Calculated properties

## monoclinic BiS2 (space group #12), hole-type charge carriers
r²SCAN + SOC results
remark: The undoped crystal's own electrons and holes change the coefficient by 10 μV/K or more up to 10¹⁸ per cm³ at 900 K, and the second set's often at heavier doping and lower temperature too. Those values hang on the gap, and on giving electrons and holes the same relaxation time. r2SCAN usually makes a gap too narrow. HSE06 gives these bands a gap of 1.23 eV
peak τ-scaled power factor σS²/τ at 300 K: 22 ×10¹⁰ W/(m K² s)
peak τ-scaled power factor σS²/τ at 600 K: 46 ×10¹⁰ W/(m K² s)
peak τ-scaled power factor σS²/τ at 900 K: 62 ×10¹⁰ W/(m K² s)

## monoclinic TiSnO3 (space group #11)
r²SCAN+rVV10 results
remark: without LO-TO splitting
highest Γ-point phonon frequency: 793 cm^-1
expt.: TiSnO3 (R-3): highest zone-centre phonon 706 cm⁻¹ (powder, 300 K, Raman)

## monoclinic MgPTe3 (space group #12), T/K = 300
r²SCAN+rVV10 results
κ_L along a in a single 100 nm grain: 2.1 W/m-K
intragranular κ_lat along the b axis (grain size 100 nm): 2.0 W/m-K
κ_L ∥ c (within one 100 nm grain): 0.50 W/m-K

## orthorhombic Sr4SbNTe (space group #63), T/K = 300
r²SCAN+rVV10 results
50% quantile of the κ_L-weighted phonon frequency distribution: 41 cm^-1
90% quantile of the κ_L-weighted phonon frequency distribution: 190 cm^-1

## cubic V3Sn (space group #223), T/K = 600
r2SCAN meta-GGA results
50% quantile of the κ_L-weighted phonon frequency distribution: 78 cm^-1
90% quantile of the κ_L-weighted phonon frequency distribution: 200 cm^-1

## rhombohedral Cu3MgFe2O8 (space group #166), T/K = 600
r²SCAN+U results
remark: metallic, and in good metals electrons carry most of the heat; the lattice part leaves out scattering by electrons, so may be too high
κ_L along a in a single 100 nm grain: 3.9 W/m-K
intragranular κ_lat along the b axis (grain size 100 nm): 3.9 W/m-K
κ_L ∥ c (within one 100 nm grain): 4.3 W/m-K

## rhombohedral MgS (space group #160), hole-type charge carriers
r²SCAN + SOC results
Seebeck coefficient S at T = 900 K and doping concentration 1e+18 cm⁻³: 803 μV/K
Seebeck coefficient S at T = 900 K and doping concentration 1e+19 cm⁻³: 605 μV/K
Seebeck coefficient S at T = 900 K and doping concentration 1e+20 cm⁻³: 409 μV/K
Seebeck coefficient S at T = 900 K and doping concentration 1e+21 cm⁻³: 231 μV/K

## BaAu2SnS4 (space group C2221), at 300 K
r²SCAN+rVV10 results
κ_L along a in a single 100 nm grain: 1.4 W/m-K
intragranular κ_lat along the b axis (grain size 100 nm): 0.56 W/m-K
κ_L ∥ c (within one 100 nm grain): 0.67 W/m-K

## MgAl2GeN4 (space group I-42m)
r2SCAN meta-GGA results
N rms displacement ⟨u²⟩^(1/2) per Cartesian component at 0 K: 4.8 pm
N rms displacement ⟨u²⟩^(1/2) per Cartesian component at 300 K: 6.1 pm
Mg rms displacement ⟨u²⟩^(1/2) per Cartesian component at 0 K: 4.7 pm
Mg rms displacement ⟨u²⟩^(1/2) per Cartesian component at 300 K: 6.5 pm
Al rms displacement ⟨u²⟩^(1/2) per Cartesian component at 0 K: 4.2 pm
Al rms displacement ⟨u²⟩^(1/2) per Cartesian component at 300 K: 5.7 pm

## orthorhombic LiH2AsO4 (space group #33)
r2SCAN meta-GGA results
rms displacement of Li along the a axis at 298 K: 0.128 angstrom
root-mean-square displacement of lithium atoms along b at 298 K: 0.124 angstrom
root mean square atomic displacement (Li, ∥ c, 298 K): 0.128 angstrom
rms displacement of H along the a axis at 298 K: 0.172 angstrom
root-mean-square displacement of hydrogen atoms along b at 298 K: 0.162 angstrom
root mean square atomic displacement (H, ∥ c, 298 K): 0.163 angstrom

## monoclinic SrSc2F8 (space group #12)
HSE06 hybrid DFT results
ε_inf: 2.50
refractive index: 1.58
double refraction: 0.034
below-gap reflectance: 0.051
electronic dipole polarizability: 10.1 Å³ per formula unit

## half-Heusler ErAuSn (space group #216), T/K = 300
r2SCAN meta-GGA results
κ_lat: 7.5 W/m-K
phonon thermal conductivity of the isotopically pure crystal: 7.6 W/m-K
lattice thermal conductivity at a grain size of 100 nm: 4.2 W/m-K
lattice component of thermal diffusivity: 4.5 mm²/s
heat capacity at constant volume (C_v): 1.66 MJ/(m³ K)
anharmonic phonon linewidth as a percentage of phonon frequency (weighted by heat capacity): 0.68

## monoclinic Cs2H6TeO6Cl2 (space group #14)
r2SCAN meta-GGA results
rms displacement of O along the a axis at 298 K: 0.170 angstrom
root-mean-square displacement of oxygen atoms along b at 298 K: 0.164 angstrom
root mean square atomic displacement (O, ∥ c, 298 K): 0.158 angstrom

## tetragonal MgCr5S8 (space group #119), T/K = 300
r2SCAN meta-GGA results
median mean free path of heat carriers: 100 nm
median group velocity of heat-carrying phonons: 3.2 km s⁻¹
median phonon lifetime (heat-carrying modes): 30 ps

## monoclinic LiYO2 (space group #14)
r2SCAN meta-GGA results
energy above the ground-state hull: 15 meV/atom
atomization energy per atom: 6.00 eV atom⁻¹
calculated density: 4.10 g cm⁻³
expt.: LiYO2 (phase not stated): density 4.12 g/cm³

## C15b PrMgNi4
r2SCAN meta-GGA results
single-axis rms displacement u_rms (Pr, 0 K): 0.034 angstrom
single-axis rms displacement u_rms (Mg, 0 K): 0.059 angstrom
single-axis rms displacement u_rms (Ni, 0 K): 0.043 angstrom

## monoclinic Ba2Mo3O10 (space group #12)
r²SCAN+U and HSE06 results
static dielectric constant κ: 40.7

## monoclinic Gd(SO4)Cl (space group #14), T/K = 300
r2SCAN meta-GGA results
50% quantile of the κ_L-weighted phonon frequency distribution: 50 cm^-1
90% quantile of the κ_L-weighted phonon frequency distribution: 190 cm^-1

## monoclinic Ga2S3, T/K = 300
r2SCAN meta-GGA results
50% quantile of the κ_L-weighted phonon frequency distribution: 46 cm^-1
90% quantile of the κ_L-weighted phonon frequency distribution: 97 cm^-1

## double perovskite Ba2ErRuO6
r²SCAN and HSE06 results
wavenumber of the most intense infrared band: 536 cm^-1
intensity of the strongest IR band: 6604 km/mol
total infrared intensity: 12705 km/mol
highest LO frequency of the IR-active modes: 718 cm^-1

## TlHgAsS3 (space group Cmce), at 300 K
r²SCAN+rVV10 results
50% quantile of the κ_L-weighted phonon frequency distribution: 22 cm^-1
90% quantile of the κ_L-weighted phonon frequency distribution: 108 cm^-1

## LiBiF6 (space group R-3), at 300 K
r2SCAN meta-GGA results
50% quantile of the κ_L-weighted phonon frequency distribution: 37 cm^-1
90% quantile of the κ_L-weighted phonon frequency distribution: 185 cm^-1

## MnAl2O4 spinel (space group Fd-3m), at 300 K
r²SCAN+U results
frequency at 50% cumulative lattice thermal conductivity for 100 nm grains: 125 cm^-1
frequency at 90% cumulative lattice thermal conductivity for 100 nm grains: 388 cm^-1

## B1 CsI, hole-type charge carriers
HSE06 + SOC results
Seebeck coefficient S at T = 600 K and doping concentration 1e+18 cm⁻³: 771 μV/K
Seebeck coefficient S at T = 600 K and doping concentration 1e+19 cm⁻³: 572 μV/K
Seebeck coefficient S at T = 600 K and doping concentration 1e+20 cm⁻³: 375 μV/K
Seebeck coefficient S at T = 600 K and doping concentration 1e+21 cm⁻³: 185 μV/K

## cubic InAl3P4 (space group #215), hole-type charge carriers
PBEsol on HSE06 bands + SOC results
all-valley density-of-states mass m_DOS at 300 K: 1.5 m_0
effective density of states N_eff at 300 K: 4.8 ×10¹⁹ per cm³
model-predicted Seebeck coefficient α at a doping level of 1e18 cm⁻³ and T = 300 K: 510 μV/K
highest model-predicted power factor (PF) at 300 K: 22 μW/(cm K²)
ε_inf: 7.90
ε_s: 10.2

## orthorhombic Ca4PNSe (space group #63), conduction-band electrons
HSE06 + SOC results
maximum S²σ/τ at 900 K for abs(S) ≥ 100 μV/K: 14 ×10¹⁰ W/(m K² s)

## BiAsSe3 (space group P21/m), holes
HSE06 + SOC results
Seebeck coefficient S at T = 900 K and doping concentration 1e+18 cm⁻³: 50 μV/K
Seebeck coefficient S at T = 900 K and doping concentration 1e+19 cm⁻³: 157 μV/K
Seebeck coefficient S at T = 900 K and doping concentration 1e+20 cm⁻³: 215 μV/K
Seebeck coefficient S at T = 900 K and doping concentration 1e+21 cm⁻³: 96 μV/K

## PbTe (space group P63/mmc)
HSE06 + SOC results
intrinsic electron or hole concentration at 300 K: 2e+19 per cm³
intrinsic electron or hole concentration at 600 K: 4.2e+19 per cm³
intrinsic electron or hole concentration at 900 K: 7.7e+19 per cm³

## monoclinic AgPO4 (space group #15)
r2SCAN meta-GGA results
static dielectric constant κ: 7.9

## trigonal SrPtIrO6 (space group #149)
r²SCAN and HSE06 results
wavenumber of the most intense infrared band: 526 cm^-1
intensity of the strongest IR band: 3560 km/mol
total infrared intensity: 7020 km/mol
highest LO frequency of the IR-active modes: 672 cm^-1

## orthorhombic SrCaZnBi2 (space group #36), conduction-band electrons
r²SCAN + SOC results
remark: The undoped crystal's own electrons and holes change the coefficient by 10 μV/K or more up to 10¹⁹ per cm³ at 300 K, up to 10²⁰ at 600 K and up to 10²⁰ at 900 K, and the second set's often at heavier doping and lower temperature too. Those values hang on the overlap, and on giving electrons and holes the same relaxation time. r2SCAN can close a real gap. HSE06 gives these bands no gap
Seebeck coefficient S at T = 600 K and doping concentration 1e+18 cm⁻³: -18 μV/K
Seebeck coefficient S at T = 600 K and doping concentration 1e+19 cm⁻³: -28 μV/K
Seebeck coefficient S at T = 600 K and doping concentration 1e+20 cm⁻³: -80 μV/K
Seebeck coefficient S at T = 600 K and doping concentration 1e+21 cm⁻³: -36 μV/K

## rhombohedral BaSr(SeO3)2 (space group #148), conduction-band electrons
HSE06 + SOC results
peak τ-scaled power factor σS²/τ at 300 K: 22 ×10¹⁰ W/(m K² s)
peak τ-scaled power factor σS²/τ at 600 K: 37 ×10¹⁰ W/(m K² s)
peak τ-scaled power factor σS²/τ at 900 K: 42 ×10¹⁰ W/(m K² s)